Simulation summary

compound	symmetry	case	theory	remark	highest phonon wavenumber at q = 0 (without LO–TO splitting) [cm-1]	experiment
O2RbSc	P6_3/mmc, #194	-	PBEsol	without LO-TO splitting	584	-
AlLaZn3	I4mm, #107	-	HSE06	without LO-TO splitting	293	-
PbAs2S4	R-3m	-	rev-vdW-DF2	without LO-TO splitting	293	-
Mg2Cd3SeTe4	R3m	+2.4% biaxial strain in the (10-10) plane	HSE06	without LO-TO splitting	290	-
Cu2O2ScTe2Y	P4mm, #99	fixed YScCu2O2Se2 cell	r2SCAN+D3(BJ)-ATM	without LO-TO splitting	564	-
AuBrCl	P2_1/m, #11	-	rVV10	without LO-TO splitting	227	-
PdV5	P4/mmm, #123	-	r2SCAN	without LO-TO splitting	301	-
AlO4W	Cmmm, #65	uniaxial strain ε = -4.5% along [001]	HISS	without LO-TO splitting	947	-
Au4Si	I-42m, #121	uniaxial strain ε = -4.5% along [110]	SG4	without LO-TO splitting	346	-
CoRuSi3V	R3m, #160	pressure: 12 GPa	SevenNet-l3i5 (machine-learned potential)	without LO-TO splitting	374	-
As4Se3	R-3m, #166	pressure: 4.5 GPa	rev-vdW-DF2	without LO-TO splitting	263	-
GaGeMn	P4/nmm, #129	uniaxial strain ε = -1.6% along [100]	HSE06	doubtful; without LO-TO splitting	243	-
chalcopyrite AgGaS2	I-42d	-3% biaxial strain in the (110) plane	PET-OMat-S (machine-learned potential)	without LO-TO splitting	354	unstrained AgGaS2 (I-42d): highest zone-centre phonon = 368 cm⁻¹ (a transverse E mode)
AsCl6K2Tl	R3, #146	+1.6% biaxial (11-20) strain at constant perpendicular cell length	MACE-MPA-0 (machine-learned potential)	without LO-TO splitting	252	-
CdPbSr2Te4	P2/m, #10	-	r2SCAN	without LO-TO splitting	137	-
rhombohedral GaLaO3	R-3c, #167	(0001) plane strained biaxially by +3.6%	r2SCAN	without LO-TO splitting	647	-
CoZr5	P4/mmm, #123	-	HSEsol	without LO-TO splitting	217	-
Mg3Zr2	R-3m, #166	(0001) plane strained biaxially by +1%	PBEsol	without LO-TO splitting	246	-
Ca2Hf2La4NO	I4/mmm, #139	-	r2SCAN	without LO-TO splitting	408	-
Ag2AlGeSr	Imm2, #44	-	PET-OMat-S (machine-learned potential)	without LO-TO splitting	236	-
AgInLa6Zn4	I4/mmm, #139	uniaxial strain ε = +1.2% along [001]	r2SCAN	without LO-TO splitting	130	-
Na4CuI5	Immm	-	HSE06	without LO-TO splitting	171	-
KTe2Y	P-3m1, #164	-	PBEsol	without LO-TO splitting	191	-
B2GeMgN4	I-42m, #121	uniaxial strain ε = -2.4% along [100]	r2SCAN	without LO-TO splitting	945	-